First-principles data

crystal, space group, case, method, remark, ω_max(Γ) [cm⁻¹], observed
Ca2PI, R-3m, "+2.4% uniaxial strain along [11-20], other dimensions held", GGA-PBE, without LO-TO splitting, 245, -
cubic ZrO2, -, -, GGA-PBEsol, without LO-TO splitting, 566, "ZrO2 (monoclinic, P21/c): highest zone-centre phonon = 757 cm⁻¹ (highest Raman-active mode, Raman spectroscopy)"
CuGaS2, P4/mmm, -, GGA-PBEsol, without LO-TO splitting, 319, "CuGaS2 (chalcopyrite, I-42d): highest zone-centre phonon = 372 cm⁻¹ (Raman spectroscopy)"
LuScO2Br2, P4mm, -1.2% biaxial strain in the (001) plane, SevenNet-l3i5+D3(BJ) (machine-learned potential), without LO-TO splitting, 580, -